compound	space group	case	method	remark	result	experiment
Au3Pd4Sn2	P-3m1	-	GGA-PBE	doubtful	D(E) averaged from about 0.2 eV below to about 0.2 eV above EF 0.703 states/eV per atom	-
4H-SiC	P63mc	+1% biaxial strain in the (11-20) plane	GGA-PBE	-	V/N 10.7 Å3/atom	unstrained SiC (R3m): volume 10.36 Å³/atom (diffraction)
trigonal TiSi7C8	No. 156	biaxial ε∥ = -4.5%, (0001) plane	GGA-PBEsol	-	calculated smallest valence-to-conduction band gap at the same k-point 1.345 eV	-
hexagonal LaCl3	-	-2.4% biaxial strain in (0001), no Poisson relaxation	GGA-PBEsol	-	average distance from each atom to its closest neighbor 2.879 Å; shortest Cl–neighbor distance in the first coordination shell 2.879 Å; first-shell Cl bond distance (max.) 2.903 Å	-
trigonal In2O3	No. 152	biaxial ε∥ = -1%, (11-20) plane	r²SCAN	-	V/N 12.1 Å3/atom	unstrained In2O3 (R-3c): volume 12.61 Å³/atom (diffraction)
orthorhombic perovskite BaTiO3	-	biaxial ε∥ = -0.8%, (001) plane	GW (G₀W₀@PBE)	doubtful: the step to a band edge, which was taken from another method's bands, may not hold here	calculated electronic band gap 3.71 eV	unstrained BaTiO3 (perovskite, P4mm): band gap 3.3 eV (approximate)
LiCu3O2	Pn-3m	-	MACE-MPA-0 (machine-learned potential)	-	E_form -0.46 eV atom⁻¹	-
Sc2GaAl3N6	C2/m	-	PET-OMat-S (machine-learned potential)	without LO-TO splitting	highest phonon wavenumber at q = 0 (without LO–TO splitting) 726 cm^-1	-
hexagonal Sc2Ni2N3Cl3	No. 187	-	SevenNet-l3i5 (machine-learned potential)	-	E_form -0.62 eV atom⁻¹	-
MgGa2S2Se2	C2	+1.5% biaxial strain in the (001) plane	HSE06@PBE	-	calculated electronic band gap 3.19 eV	-
tetragonal ZrTiO4	No. 115	external pressure of 6 GPa	GGA-PBE	doubtful	hole eff. mass (directional harmonic avg.) 1.137 m0	-
trigonal In5AlN6	No. 157	-	GGA-PBE	-	V/N 15.0 Å3/atom	-
monoclinic SnSi11	No. 8	-	GGA-PBE	doubtful: the gap is so narrow that the bands may be inverted	hole eff. mass (directional harmonic avg.) 0.215 m0	-
Ba2CaOsO6	Fm-3m	+1% biaxial strain in the (111) plane	GGA-PBEsol	not the ground state	net magnetization 0.17 μB per atom	-
CuZn2GaS4	I-42m	-	GGA-PBEsol	-	static relative permittivity 9.8	-
Ba2SrTi3O9	Amm2	-1.5% biaxial strain in the (001) plane	rigid-ion Morse (force field)	doubtful	E_strain 6.332 meV atom⁻¹; average in-plane stress (tensile positive) -5.512 GPa	-
orthorhombic CoFe	No. 65	[100] axis strained uniaxially by +1.5%	GGA-PBEsol	-	V/N 11.1 Å3/atom	unstrained CoFe (Pm-3m): volume 11.66 Å³/atom (diffraction)
orthorhombic WMoTe4	No. 59	-	r2SCAN+rVV10	doubtful: it includes the strain energy of another functional's geometry	E_form -0.18 eV atom⁻¹	-
Cu2ZnSnSSe3	Cm	-	PBE+D3	-	V/N 22.4 Å3/atom	-
hexagonal YNbAs2Cl2	No. 187	cell parameters taken from BiNbAs2Cl2	LAK	-	D(E) averaged from about 0.2 eV below to about 0.2 eV above EF 0.701 states/eV per atom	-
CsCl-type NbRu	-	-	GGA-PBE	-	D(E) averaged from about 0.2 eV below to about 0.2 eV above EF 1.619 states/eV per atom; ⟨vF⟩ 3.147 10⁵ m/s	-
LaPdCu4	R3m	at 3 GPa	GGA-PBEsol	-	V/N 15.2 Å3/atom	-
tetragonal YCu4Al8	No. 139	[110] axis strained uniaxially by +1.5%	GGA-PBE	-	calculated electronic band gap 0.00 eV	-
Fe	Im-3m	-	LDA	-	elastic constant C44 147.2 GPa; largest atomic spin magnetic moment 2.051 Bohr magnetons; Hill-averaged Poisson ratio 0.301; longitudinal sound speed in the polycrystalline material 6.799 km s⁻¹; transverse elastic wave velocity in the polycrystal 3.625 km s⁻¹; Debye temperature from elastic wave velocities 551.8 K	C44 116 GPa (bcc, 250 K), ordered moment 2.18 μB (for Fe, spin moment, 3d plus 4s, neutron diffraction), Poisson's ratio 0.28 (α, 293 K), longitudinal speed of sound 5950 m/s (293 K), transverse speed of sound 3240 m/s (293 K), Debye temperature 467 K (α, bcc)